DFT results

1. SrCuHfO<sub>4</sub> (space group I4mm): DFT (PBEsol) ρ 7.691 g/cc, average nearest-neighbor distance ⟨d<sub>NN</sub>⟩ 2.046 Å, unit-cell edge length a 3.756 Å, unit-cell edge length c 12.05 Å, mean bond length between the Sr site and its 8 nearest neighbours 2.561 Å
2. SnZn<sub>6</sub>SeTe<sub>6</sub> (space group Cm): DFT (PBE) ρ 5.603 g/cc, average nearest-neighbor distance ⟨d<sub>NN</sub>⟩ 2.672 Å, unit-cell edge length a 7.553 Å, cell parameter along the b axis 4.233 Å, unit-cell edge length c 25.16 Å, conventional unit cell angle β 92.76 deg
3. copper (space group Fm-3m): DFT (PBEsol) ρ 9.295 g/cc, average nearest-neighbor distance ⟨d<sub>NN</sub>⟩ 2.523 Å, unit-cell edge length a 3.568 Å, mean bond length between the Cu site and its 12 nearest neighbours 2.523 Å [measured: density = 8.94 g/cm³ (ccp, 293 K), a = 3.615 Å (polycrystal, electropolished, commercial-purity copper M1, X-ray diffraction)]
4. spinel copper(II) gallate (space group Fd-3m): DFT (PBEsol) ρ 6.131 g/cc, average nearest-neighbor distance ⟨d<sub>NN</sub>⟩ 1.973 Å, unit-cell edge length a 8.332 Å, mean bond length between the Ga site and its 6 nearest neighbours 1.994 Å [measured: density = 6.17 g/cm³ (spinel, X-ray density), a = 8.304 Å (spinel)]
5. HfTiSSe<sub>3</sub> (space group P3m1): PBE+D3(BJ) ρ 6.305 g/cc, average nearest-neighbor distance ⟨d<sub>NN</sub>⟩ 2.576 Å, unit-cell edge length a 3.578 Å, unit-cell edge length c 23.54 Å, mean bond length between the Ti site and its 6 nearest neighbours 2.562 Å
6. Ca<sub>3</sub>NSb (space group Pm-3m): DFT (PBE) ρ 3.672 g/cc, average nearest-neighbor distance ⟨d<sub>NN</sub>⟩ 2.639 Å, unit-cell edge length a 4.874 Å, mean bond length between the Ca site and its 2 nearest neighbours 2.437 Å [measured: a = 4.854 Å (powder X-ray diffraction)]
7. PbSrSn<sub>2</sub>O<sub>6</sub> (space group Fm-3m): DFT (PBE) ρ 7.485 g/cc, average nearest-neighbor distance ⟨d<sub>NN</sub>⟩ 2.228 Å, unit-cell edge length a 8.230 Å, minimum nearest-neighbour distance for Pb 2.910 Å
8. BiRuO3 (space group P4mm): rev-vdW-DF2 ρ 9.268 g/cc, average nearest-neighbor distance ⟨d<sub>NN</sub>⟩ 2.073 Å, unit-cell edge length a 4.063 Å, unit-cell edge length c 3.885 Å, mean bond length between the Ru site and its 5 nearest neighbours 2.010 Å
9. GeTiSe4 (space group Cmmm): DFT (PBE) ρ 5.080 g/cc, average nearest-neighbor distance ⟨d<sub>NN</sub>⟩ 2.542 Å, unit-cell edge length a 8.553 Å, cell parameter along the b axis 8.786 Å, unit-cell edge length c 3.797 Å, mean bond length between the Se site and its 3 nearest neighbours 2.576 Å
10. SnTiSi<sub>2</sub>O<sub>8</sub> (space group Cmmm): DFT (PBE) ρ 4.968 g/cc, average nearest-neighbor distance ⟨d<sub>NN</sub>⟩ 1.846 Å, unit-cell edge length a 6.322 Å, cell parameter along the b axis 6.426 Å, unit-cell edge length c 5.771 Å, mean bond length between the Ti site and its 6 nearest neighbours 1.965 Å
11. KScTi2O6 (space group Amm2): DFT (PBEsol) ρ 3.909 g/cc, average nearest-neighbor distance ⟨d<sub>NN</sub>⟩ 1.962 Å, unit-cell edge length a 7.635 Å, cell parameter along the b axis 5.415 Å, unit-cell edge length c 5.668 Å, mean bond length between the Sc site and its 5 nearest neighbours 2.153 Å
12. MgZn2O3 (space group Cmc21), Cmc21 order with 33% unlike pairs: DFT (PBEsol) ρ 4.738 g/cc, average nearest-neighbor distance ⟨d<sub>NN</sub>⟩ 1.970 Å, unit-cell edge length a 3.259 Å, cell parameter along the b axis 16.82 Å, unit-cell edge length c 5.194 Å
13. Hf2SnSiO8 (space group Imm2): DFT (PBEsol) ρ 7.827 g/cc, average nearest-neighbor distance ⟨d<sub>NN</sub>⟩ 1.908 Å, unit-cell edge length a 6.542 Å, cell parameter along the b axis 6.641 Å, unit-cell edge length c 6.170 Å, mean bond length between the Hf site and its 6 nearest neighbours 2.066 Å
14. PbSi<sub>4</sub> (space group R3m): DFT (PBEsol) ρ 4.556 g/cc, average nearest-neighbor distance ⟨d<sub>NN</sub>⟩ 2.404 Å, unit-cell edge length a 4.020 Å, unit-cell edge length c 49.93 Å, mean bond length between the Pb site and its 4 nearest neighbours 2.594 Å
15. Sn2BrI3 (space group P3m1): PBE+D3(BJ) ρ 4.993 g/cc, average nearest-neighbor distance ⟨d<sub>NN</sub>⟩ 3.126 Å, unit-cell edge length a 4.430 Å, unit-cell edge length c 13.66 Å, mean bond length between the Sn site and its 6 nearest neighbours 3.141 Å
16. titanium(IV) carbide (space group P3m1): DFT (PBE) ρ 4.375 g/cc, average nearest-neighbor distance ⟨d<sub>NN</sub>⟩ 2.051 Å, unit-cell edge length a 3.187 Å, unit-cell edge length c 12.92 Å, mean bond length between the Ti site and its 4 nearest neighbours 2.104 Å [measured: TiC (Fm-3m): density = 4.9 g/cm³ (fibre)]
17. MnFe<sub>2</sub>Pt<sub>2</sub>Co<sub>7</sub> (space group Pmm2): DFT (PBE) ρ 11.04 g/cc, average nearest-neighbor distance ⟨d<sub>NN</sub>⟩ 2.513 Å, unit-cell edge length a 3.673 Å, cell parameter along the b axis 3.696 Å, unit-cell edge length c 10.75 Å, mean bond length between the Co site and its 12 nearest neighbours 2.561 Å
18. Ni2In-type dirubidium sulfide (space group P6<sub>3</sub>/mmc): DFT (PBEsol) ρ 3.553 g/cc, average nearest-neighbor distance ⟨d<sub>NN</sub>⟩ 3.320 Å, unit-cell edge length a 5.465 Å, average first-shell bond length around the Rb site 3.564 Å [measured: Rb2S (Fm-3m): density = 2.912 g/cm³ (given as specific gravity)]
19. ordered Ta<sub>0.25</sub>Nb<sub>0.75</sub>Sb (space group Cm): DFT (PBE) ρ 9.167 g/cc, average nearest-neighbor distance ⟨d<sub>NN</sub>⟩ 2.804 Å, unit-cell edge length a 7.488 Å, cell parameter along the b axis 7.488 Å, unit-cell edge length c 12.79 Å, conventional unit cell angle β 107.0 deg
20. ordered Cd<sub>0.25</sub>Mg<sub>0.75</sub>O (space group P3m1): DFT (PBE) ρ 3.887 g/cc, average nearest-neighbor distance ⟨d<sub>NN</sub>⟩ 2.013 Å, unit-cell edge length a 3.367 Å, unit-cell edge length c 10.85 Å, mean bond length between the Mg site and its 4 nearest neighbours 2.014 Å
21. Cd<sub>2</sub>PCl (space group P3m1): PBE+D3(BJ) ρ 4.356 g/cc, average nearest-neighbor distance ⟨d<sub>NN</sub>⟩ 2.545 Å, unit-cell edge length a 4.318 Å, unit-cell edge length c 6.875 Å, average first-shell bond length around the Cd site 2.608 Å
22. BaNi<sub>2</sub>PAs (space group I4mm): DFT (PBEsol) ρ 6.418 g/cc, average nearest-neighbor distance ⟨d<sub>NN</sub>⟩ 2.473 Å, unit-cell edge length a 3.963 Å, unit-cell edge length c 11.88 Å, mean bond length between the Ni site and its 4 nearest neighbours 2.279 Å
23. VAlO<sub>3</sub> (space group R3c), alternating spin-up and spin-down (0001) planes: DFT (PBE) ρ 4.409 g/cc, average nearest-neighbor distance ⟨d<sub>NN</sub>⟩ 1.899 Å
24. AgV<sub>2</sub>Sb<sub>3</sub> (space group P-4m2): DFT (PBEsol) ρ 8.338 g/cc, average nearest-neighbor distance ⟨d<sub>NN</sub>⟩ 2.769 Å, unit-cell edge length a 3.781 Å, unit-cell edge length c 8.012 Å, mean bond length between the V site and its 9 nearest neighbours 2.838 Å
25. B2 titanium monoaluminide (space group Pm-3m): DFT (PBEsol) ρ 3.953 g/cc, average nearest-neighbor distance ⟨d<sub>NN</sub>⟩ 2.733 Å, unit-cell edge length a 3.156 Å, mean bond length between the Ti site and its 8 nearest neighbours 2.733 Å [measured: TiAl (P4/mmm): density = 3.8 g/cm³ (given as specific gravity)]
26. wurtzite cadmium(II) selenide: DFT (PBEsol) ρ 5.627 g/cc, average nearest-neighbor distance ⟨d<sub>NN</sub>⟩ 2.636 Å, unit-cell edge length a 4.307 Å, unit-cell edge length c 7.030 Å, mean bond length between the Cd site and its 4 nearest neighbours 2.637 Å [measured: density = 5.6738 g/cm³ (cadmoselite, X-ray density), a = 4.3, c = 7.007 Å (wurtzite)]
27. GeZr<sub>3</sub>O<sub>8</sub> (space group P-4m2): DFT (PBEsol) ρ 6.031 g/cc, average nearest-neighbor distance ⟨d<sub>NN</sub>⟩ 2.013 Å, unit-cell edge length a 3.522 Å, unit-cell edge length c 10.53 Å, mean bond length between the Ge site and its 4 nearest neighbours 1.969 Å
28. Ta<sub>2</sub>VC<sub>3</sub> (space group C2/m), ordered, space group C2/m: r2SCAN meta-GGA ρ 11.82 g/cc, average nearest-neighbor distance ⟨d<sub>NN</sub>⟩ 2.169 Å, unit-cell edge length a 5.374 Å, cell parameter along the b axis 9.315 Å, unit-cell edge length c 5.346 Å, conventional unit cell angle β 109.6 deg
29. KLaHfNbO<sub>6</sub> (space group F-43m), P = 2.5 GPa: DFT (PBEsol) ρ 6.937 g/cc, average nearest-neighbor distance ⟨d<sub>NN</sub>⟩ 2.164 Å
30. BaAl2RuO6 (space group R32): DFT (PBEsol) ρ 5.885 g/cc, average nearest-neighbor distance ⟨d<sub>NN</sub>⟩ 1.936 Å, unit-cell edge length a 5.297 Å, unit-cell edge length c 13.53 Å, mean bond length between the Ru site and its 3 nearest neighbours 1.946 Å
31. Sc<sub>3</sub>B<sub>5</sub>N<sub>8</sub> (space group P3m1): PBE+D3(BJ) ρ 3.151 g/cc, average nearest-neighbor distance ⟨d<sub>NN</sub>⟩ 1.756 Å, unit-cell edge length a 2.670 Å, unit-cell edge length c 25.69 Å, average first-shell bond length around the Sc site 2.099 Å
32. AlB2Sb3 (space group P3m1): PBE+D3(BJ) ρ 5.863 g/cc, average nearest-neighbor distance ⟨d<sub>NN</sub>⟩ 2.376 Å, unit-cell edge length a 3.628 Å, unit-cell edge length c 20.57 Å, mean bond length between the Sb site and its 3 nearest neighbours 2.409 Å